Simulation summary

When monoclinic KLa2NbO6 (C2/m, #12) (+3% biaxial strain in the (010) plane, other dimensions held) is calculated with PET-OMat-S (machine-learned potential) (remark: without LO-TO splitting), the highest optical phonon frequency at Γ is 745 1/cm.
When tetragonal CdGaPt2 (P4/mmm, #123) is calculated with HSE06 (remark: without LO-TO splitting), the highest optical phonon frequency at Γ is 216 1/cm.
We ran PET-OMAD-S (machine-learned potential) on rhombohedral AlAs4BIn2 (R3m, #160) (remark: without LO-TO splitting) and found that its highest optical phonon frequency at Γ is 602 1/cm.
When rhombohedral germanium telluride (-1% uniaxial strain along [1-100]) is calculated with MACE-MPA-0 (machine-learned potential) (remark: without LO-TO splitting), the highest optical phonon frequency at Γ is 143 1/cm. Experimentally, unstrained GeTe (rhombohedral, R3m) has a highest zone-centre phonon of 123 cm⁻¹ (A1 mode, Raman).
When monoclinic BiFeTe (P2_1/c, #14) is calculated with HSE06 (remark: doubtful: the cells may differ in a second way, such as a distortion that only some of them made, so their differences needn't come from the stated change; without LO-TO splitting), the highest optical phonon frequency at Γ is 297 1/cm.
When wurtzite zinc oxide (-1% uniaxial strain along [1-100]) is calculated with HISS (remark: without LO-TO splitting), the highest optical phonon frequency at Γ is 579 1/cm. In the lab, ZnO (P63mc) shows a highest zone-centre phonon of 552 cm⁻¹ (the silent B1 mode, at 10 K, by inelastic neutron scattering, on a single crystal).
We ran PET-OMat-S (machine-learned potential) on tetragonal Al2Cu2IrMo2Ni (P-4m2, #115) (remark: doubtful: it relaxed to a cell whose proportions differ from the given one's by over 8%; without LO-TO splitting) and found that its highest optical phonon frequency at Γ is 329 1/cm.
When monoclinic AsNaS2 (C2/c, #15) is calculated with r2SCAN (remark: without LO-TO splitting), the highest optical phonon frequency at Γ is 371 1/cm.
We ran PBEsol on tetragonal Cu4IrRh (P4/mmm, #123) (remark: without LO-TO splitting) and found that its highest optical phonon frequency at Γ is 259 1/cm.
When tetragonal CsF4TlZn (I4mm, #107) (+3% uniaxial strain along [001]) is calculated with r2SCAN (remark: without LO-TO splitting), the highest optical phonon frequency at Γ is 389 1/cm.
When rhombohedral Ba3Lu4O9 (R3, #146) is calculated with PBEsol (remark: without LO-TO splitting), the highest optical phonon frequency at Γ is 671 1/cm.
We ran PBEsol on CaZn2P2 (P-3m1) (remark: without LO-TO splitting) and found that its highest optical phonon frequency at Γ is 298 1/cm.
We ran r2SCAN on alpha-boron (R-3m, #166) (+1.2% biaxial strain in the (0001) plane) (remark: without LO-TO splitting) and found that its highest optical phonon frequency at Γ is 1175 1/cm.
We ran HSE06 on tetragonal Ru2TiY (P4/mmm, #123) (remark: without LO-TO splitting) and found that its highest optical phonon frequency at Γ is 315 1/cm.
We ran r2SCAN on CrB-type yttrium monosilicide (Cmcm, #63) (+3% biaxial strain in the (100) plane) (remark: without LO-TO splitting) and found that its highest optical phonon frequency at Γ is 292 1/cm.
When monoclinic C3Sc2Ti4 (C2/m, #12) is calculated with PBEsol (remark: without LO-TO splitting), the highest optical phonon frequency at Γ is 626 1/cm.
When rhombohedral AsCdPSn (R3m, #160) is calculated with r2SCAN (remark: without LO-TO splitting), the highest optical phonon frequency at Γ is 328 1/cm.
When YPd2Sn (Fm-3m) is calculated with PBEsol (remark: without LO-TO splitting), the highest optical phonon frequency at Γ is 174 1/cm.
When AuAg4 (Immm) is calculated with MACE-MPA-0 (machine-learned potential) (remark: without LO-TO splitting), the highest optical phonon frequency at Γ is 137 1/cm.
When tetragonal AuLa2LiO2Te2 (P-4m2, #115) (-0.75% biaxial strain in the (001) plane) is calculated with PBEsol (remark: without LO-TO splitting), the highest optical phonon frequency at Γ is 408 1/cm.
We ran HISS on tetragonal Ni4Ti (I4/m, #87) (remark: without LO-TO splitting) and found that its highest optical phonon frequency at Γ is 248 1/cm.
When orthorhombic Bi6Ca4O13 (Amm2, #38) (at 20 GPa) is calculated with PBEsol (remark: without LO-TO splitting), the highest optical phonon frequency at Γ is 748 1/cm.
We ran r2SCAN on tetragonal AuPt5 (P4/mmm, #123) (-1.2% biaxial strain in the (001) plane) (remark: without LO-TO splitting) and found that its highest optical phonon frequency at Γ is 180 1/cm.
When monoclinic CaCd2Cs2S4 (C2/m, #12) is calculated with r2SCAN (remark: without LO-TO splitting), the highest optical phonon frequency at Γ is 295 1/cm.